Calculated properties

We ran DFT (PBEsol) on PbRu2NbO6 (lead ruthenium niobium oxide) (P4/mmm) and found that its V/N is 11.5 Å3/atom.

We ran PET-OMat-S (machine-learned potential) on TaMo2N3 (tantalum molybdenum nitride) (P-6m2) (under uniaxial strain of +2% in the [0001] direction) and found that its V/N is 10.4 Å3/atom.

When BeSe (P42/mnm) is calculated with PET-MAD-S 1.6 (machine-learned potential), the V/N is 18.0 Å3/atom.

We ran PET-OMat-S+D3(BJ) (machine-learned potential) on 2H-tungsten(IV) selenide ((0001) in-plane biaxial strain of -1%) and found that its V/N is 19.7 Å3/atom. Experiment gives unstrained WSe2 (P63/mmc) a volume of 20.26 Å³/atom (diffraction).

We ran DFT (r2SCAN) on scandium(III) nitride (ScN) (Fm-3m) and found that its V/N is 11.5 Å3/atom. When it is measured, the volume is 11.39 Å³/atom (diffraction).

We ran DFT (PBEsol) on Si3Ge5 (Cm) and found that its V/N is 21.8 Å3/atom.

We ran DFT (PBEsol) on AgCuPdSn intermetallic (F-43m) and found that its V/N is 15.9 Å3/atom.

When Ba2BiTaO6 (barium bismuth tantalum oxide) (P4/mmm) is calculated with DFT (PBE), the V/N is 16.2 Å3/atom.

We ran DFT (LDA) on InGa2P3 (indium gallium phosphide) (P3m1) and found that its V/N is 21.4 Å3/atom.

When Ge3Si (C2/m) (+2% uniaxial strain along [001]) is calculated with GFN1-xTB (tight binding), the V/N is 23.9 Å3/atom.

We ran DFT (PBEsol) on Sr3AlN3 (P63/m) and found that its V/N is 18.8 Å3/atom.

When TaNbCrC3 (tantalum niobium chromium carbide) (Imm2) is calculated with PET-OMat-S (machine-learned potential), the V/N is 10.7 Å3/atom.

We ran PBE+D3 on Cu2InAlS4 (I-4) and found that its V/N is 19.7 Å3/atom.

We ran DFT (r2SCAN) on YGa2AlO6 (Cm) and found that its V/N is 11.5 Å3/atom.

We ran PET-OMAD-S (machine-learned potential) on Cu6AlGe (copper aluminum germanide) (Pmm2) and found that its V/N is 12.1 Å3/atom.

We ran revTPSS on δ-SnAu (P63/mmc) (pressure: 2 GPa) and found that its V/N is 22.0 Å3/atom. Experiment gives SnAu (P63/mmc) at ambient pressure a volume of 22.35 Å³/atom (diffraction).

When BaMg2Bi2 intermetallic (P-3m1) is calculated with DFT (PBE), the V/N is 35.0 Å3/atom. In experiments on BaMg2Bi2 (P-3m1), the volume is 33.63 Å³/atom (diffraction).

We ran DFT (PBE) on hexagonal dilithium peroxide (P63/mmc) and found that its V/N is 8.5 Å3/atom. When it is measured, the volume is 8.37 Å³/atom (diffraction).

When WTi2HfS8 (P-6m2) is calculated with PBE+D3(BJ), the V/N is 18.9 Å3/atom.

We ran PET-MAD-S 1.6+D3(BJ) (machine-learned potential) on Ga2Al2SbAs3 (Amm2) and found that its V/N is 24.0 Å3/atom.

When AgTe (silver telluride) (Pnma) is calculated with DFT (PBE), the V/N is 27.3 Å3/atom. Measurements on AgTe (Pnma) find a volume of 25.74 Å³/atom (diffraction).

We ran DFT (PBEsol) on Ag3Sb (silver antimonide) (Pmm2) and found that its V/N is 18.9 Å3/atom. In experiments on it, the volume is 18.69 Å³/atom (diffraction).

When rutile tungsten(IV) oxide is calculated with DFT (PBEsol) (remark: doubtful), the V/N is 10.9 Å3/atom. As measured, WO2 (P21/c) has a volume of 11.09 Å³/atom (diffraction).

When TaBGe2 (P3m1) is calculated with DFT (LDA), the V/N is 16.3 Å3/atom.

When Ge9Sn (Imm2) is calculated with DFT (PBEsol), the V/N is 24.0 Å3/atom.

When YGa2N3 (yttrium gallium nitride) (Cm) (pressure: 2.5 GPa) is calculated with DFT (PBEsol), the V/N is 13.1 Å3/atom.

We ran DFT (PBE) on YSc2GaN4 (P2/m) and found that its V/N is 12.1 Å3/atom.

When Ge2SiN4 (P21/m) (-1.5% biaxial strain in the (001) plane) is calculated with DFT (PBE), the V/N is 11.7 Å3/atom.

When NbWS3Se (P3m1) (-2% uniaxial strain along [11-20]) is calculated with PBE+D3(BJ), the V/N is 18.4 Å3/atom.

When Na3Ag2Cl5 (sodium silver chloride) (C2/m) is calculated with AM05, the V/N is 21.7 Å3/atom.

We ran DFT (r2SCAN) on HgZn5Se6 (mercury zinc selenide) (Pm) ((001) in-plane biaxial strain of -1%) and found that its V/N is 23.5 Å3/atom.

When Ga2NP (P3m1) ((0001) in-plane biaxial strain of -3%) is calculated with PBE+D4, the V/N is 14.8 Å3/atom.